DFT results

Within PBEsol, InGaBAs3 (Imm2) is found to have a volume of 21.0 Å³ per atom.

Measurements on unstrained Li3Au (Fm-3m) find a volume of 15.64 Å³/atom (diffraction). Li3Au (Fm-3m) (+3% uniaxial strain along [001]) was studied in PET-OMAD-S (machine-learned potential), where its volume equals 15.0 Å³ per atom.

Measurements on NbC (Fm-3m) find a volume of 11.16 Å³/atom (diffraction). Within vdW-DF-C09, NbC (P-6m2) is found to have a volume of 11.5 Å³ per atom.

Within r2SCAN, W2RhAl5 (P4/mmm) is found to have a volume of 14.8 Å³ per atom.

When Ta (Im-3m) is measured, the volume is 18.06 Å³/atom (diffraction). Ta (Im-3m) was studied in r2SCAN, where its volume equals 18.1 Å³ per atom.

Within SCAN, MoW2 (I4/mmm) is found to have a volume of 15.5 Å³ per atom.

Within PBEsol, Hf3SiN4 (Pm-3m) is found to have a volume of 11.3 Å³ per atom.

Within PET-OMAD-S (machine-learned potential), LaYS2 (P4/mmm) is found to have a volume of 22.5 Å³ per atom.

In experiments on Ru (P63/mmc), the volume is 13.57 Å³/atom (diffraction). Within PBEsol, hexagonal close-packed Ru is found to have a volume of 13.3 Å³ per atom.

Hf2NbCN2 (P-3m1) was studied in r2SCAN, where its volume equals 11.6 Å³ per atom.

In the lab, unstrained ZrN (Fm-3m) shows a volume of 11.99 Å³/atom (diffraction). Within PBE, B1 ZrN (+3.6% biaxial strain in the (001) plane) is found to have a volume of 12.8 Å³ per atom.

When Cs2AgBiCl6 (Fm-3m) is measured, the volume is 31.43 Å³/atom (293 K, diffraction). Within BLYP, Cs2AgBiCl6 double perovskite is found to have a volume of 35.1 Å³ per atom.